1. rock-salt NaF in Fm-3m: mBJ (remark: doubtful) harmonic mean of the directional hole effective masses 4.410 m₀
2. orthorhombic Si$_{2}$P$_{2}$O in Cmc2$_{1}$: DFT-PBEsol harmonic mean of the directional hole effective masses 0.693 m₀, shear modulus (VRH average) 36.73 GPa, Hill-averaged Young's modulus 81.96 GPa, ν (Hill average) 0.116, polycrystalline longitudinal sound velocity 5.845 km s⁻¹
3. CuAu-ordered GaAlN2 in P-4m2, +2.4% biaxial strain in the (001) plane: PBE+D3(BJ) (remark: doubtful) harmonic mean of the directional hole effective masses 0.549 m₀
4. trigonal Zn$_{2}$CaN$_{2}$ in P-3m1: DFT (LDA) harmonic mean of the directional hole effective masses 0.330 m₀
5. trigonal Zn$_{2}$CaP$_{2}$ in P-3m1: r2SCAN+D3(BJ) harmonic mean of the directional hole effective masses 0.243 m₀
6. tetragonal ScGa$_{2}$N$_{3}$ in I-4m2: DFT (LDA) harmonic mean of the directional hole effective masses 0.950 m₀
7. zinc blende CdTe, +1% biaxial strain in the (001) plane: mBJ harmonic mean of the directional hole effective masses 0.298 m₀; vs experimental value: unstrained CdTe (zincblende, F-43m): hole mass = 0.66 m_e
8. calcite CaCO$_{3}$ in R-3c, at 20 GPa: DFT (r2SCAN) harmonic mean of the directional hole effective masses 2.346 m₀
9. Li3As in P63/mmc, on the lattice of Li3P: DFT-PBE harmonic mean of the directional hole effective masses 0.525 m₀
10. trigonal SiC in P3m1, at 2.5 GPa: mBJ harmonic mean of the directional hole effective masses 0.577 m₀; vs experimental value: SiC (phase not stated) at ambient pressure: hole mass = 1 m_e
11. wurtzite AlSb in P6$_{3}$mc: DFT-PBEsol harmonic mean of the directional hole effective masses 0.209 m₀, shear modulus (VRH average) 28.02 GPa, Hill-averaged Young's modulus 71.63 GPa, single-crystal elastic constant C11 95.09 GPa, single-crystal elastic constant C12 37.41 GPa; vs experimental value: AlSb (F-43m): hole mass = 0.4 m_e, shear modulus = 31.9 GPa; AlSb (zincblende, F-43m): Young's modulus = 79.4 GPa (isotropic polycrystal average)
12. trigonal ordered Mg$_{0.5}$Zn$_{0.5}$O in P3m1, +1.5% uniaxial strain along [0001]: PBEsol+D3 (remark: doubtful) harmonic mean of the directional hole effective masses 0.753 m₀